DFT results

Task: estimate the HLE16 result for Al2Si2S3O3 [P1].
Answer: direction-averaged optical dielectric constant 4.540 and direction-averaged n(0) 2.131

Task: estimate the HSE result for AgCd2GaTe4 [I-42m] ((001) in-plane biaxial strain of +0.5%).
Answer: strain perpendicular to the (001) plane -0.647 %

Task: estimate the r2SCAN+rVV10 result for CsAuMnTe2 [Cmme] (on the lattice of CsAuHgTe2).
Answer: highest spin magnetic moment among all atomic sites 4.550 Bohr magnetons

Task: estimate the r²SCAN result for CoNi5Mg2C2 [I4/mmm] (remark: doubtful).
Answer: formation enthalpy -0.12 eV per atom

Q: What does r²SCAN give for YAl2GaN4 [Pmm2]?
A: The cell volume per atom is 12.3 Å^3/atom.

Task: estimate the TASK result for ZnInAsS [R3m].
Answer: directionally averaged hole effective mass (harmonic mean) 0.218 mₑ

As measured, unstrained Ca3SnO (Pm-3m) has a volume of 22.59 Å³/atom (diffraction).
Q: What does GGA-PBEsol give for antiperovskite Ca3SnO [Pm-3m] (+2.25% biaxial strain in the (110) plane)?
A: The cell volume per atom is 22.6 Å^3/atom.

Task: estimate the PBEsol+D3(BJ) result for GaB2N2P [I-4m2].
Answer: computed energy band gap 0.86 eV